First-principles data

Crystal & Symmetry & System & Functional & Remark & Result & observed \\
\hline
trigonal ordered MoSe₀.₅S₁.₅ & P3m1, no. 156 & +1.6% isotropic strain within the (0001) plane & rev-vdW-DF2 & - & hole mass (harmonic mean over directions) 0.775 m_e; energy relative to the unstrained cell 6.999 meV/atom; mean in-plane stress, positive in tension 3.893 GPa & - \\
MoReSe₄ & - & isolated sheet, biaxially strained in plane by -0.75% & r2SCAN meta-GGA & - & work function 4.4 eV & - \\
rhombohedral Ti₃C₂ & R3m, no. 160 & +3% isotropic strain within the (0001) plane & LAK & - & density of states within about 0.2 eV of the Fermi level 0.450 states/eV per atom; energy relative to the unstrained cell 31.44 meV/atom; mean in-plane stress, positive in tension 12.43 GPa & - \\
trigonal RuPdNiSi₆ & P3m1, no. 156 & - & DFT-LDA & - & volume 14 Å³/atom & - \\
trigonal Ru₃Ni₂ & P3̄m1, no. 164 & - & GGA-PBE & - & lattice constant a 3.991 Å; lattice constant c 5.007 Å; density 10.11 g/cm³; mean distance to the nearest neighbour 2.409 Å & - \\
tetragonal AgLi₃H₈N₄ & I4̄, no. 82 & - & GGA-PBEsol & - & mean electron effective mass 0.52 m_e & - \\
trigonal ordered Ge₀.₅Si₀.₅O₂ & P3̄m1, no. 164 & - & GGA-PBE & - & density 2.376 g/cm³ & - \\
cubic BTO & Pm3̄m, no. 221 & - & PBE+U & - & volume 13 Å³/atom & volume 12.89 Å³/atom (diffraction) \\
orthorhombic ordered Mo₀.₅W₀.₅O₂ & Cmmm, no. 65 & - & GGA-PBEsol & - & volume 11 Å³/atom & - \\
Mn3HgSTe3 & P3m1 & on the lattice of Mg3HgSTe3 & DFT-LDA & - & largest spin moment on one atom 4.308 μB & - \\
orthorhombic Fe₃CoNi & Fmm2, no. 42 & -3.6% isotropic strain within the (100) plane & GGA-PBEsol & - & lattice constant a 3.033 Å; lattice constant b 3.786 Å; lattice constant c 18.85 Å; density 8.753 g/cm³; mean distance to the nearest neighbour 2.406 Å; shortest distance from Co to its first shell of neighbours 2.421 Å & - \\
hexagonal Ta₃VC₂ & P6₃/mmc, no. 194 & - & MACE-MPA-0 (machine-learned potential) & - & bulk modulus 257 GPa & - \\
hexagonal WPBr & P6̄m2, no. 187 & at the lattice parameters of WPCl & DFT-LDA & - & density of states within about 0.2 eV of the Fermi level 0.740 states/eV per atom & - \\
orthorhombic LaGeNO₂ & I2₁2₁2₁, no. 24 & - & r2SCAN meta-GGA & - & formation energy -2.1 eV/atom & - \\
monoclinic ordered Sn₀.₅Ge₀.₅O & Cm, no. 8 & - & vdW-DF-cx & - & calculated band gap 1.3 eV & - \\
jadeite (NaAlSi₂O₆) & - & +0.75% isotropic strain within the (001) plane & PET-OMat-S+D3(BJ) (machine-learned potential) & - & energy relative to the unstrained cell 0.960 meV/atom; mean in-plane stress, positive in tension 1.962 GPa & - \\
hexagonal cadmium selenide & P6₃/mmc, no. 194 & - & PBE+D3(BJ) & - & bulk modulus 53 GPa & CdSe (wurtzite, P63mc): bulk modulus 53 GPa \\
SnGe2Se3 & P-3m1 & +0.5% biaxial strain in the (0001) plane & GGA-PBE & - & volume 24 Å³/atom & - \\
Cu2GaScO4 & P-3m1 & on the lattice of Cu2GaAlO4 & PBE+U & - & calculated band gap 2.0 eV & - \\
rhombohedral PbSiAs₂ & R3m, no. 160 & - & DFT-LDA & - & lowest optical phonon at the zone centre (negative if imaginary) 45.14 cm⁻¹ & - \\
monoclinic Hg₈Se₂Te₃S₃ & Pm, no. 6 & - & Stillinger-Weber (force field) & without LO-TO splitting & highest zone-center phonon frequency 333 cm-1 & - \\
monoclinic ordered Sn₀.₂₅Ge₀.₇₅C & C2/m, no. 12 & - & GFN1-xTB (tight binding) & - & energy relative to the Pm order 11.03 meV/atom & - \\
orthorhombic Hf₂CoPt₂Si₄ & Imm2, no. 44 & at the lattice parameters of Hf₂CoNi₂Si₄ & GGA-PBE & - & density of states within about 0.2 eV of the Fermi level 0.506 states/eV per atom & - \\
Sn2Ge3SiN8 & Cm & +1.2% uniaxial strain along [001] & PET-OMAD-S (machine-learned potential) & - & energy relative to the unstrained cell 1.659 meV/atom; uniaxial stress, positive in tension 4.001 GPa & - \\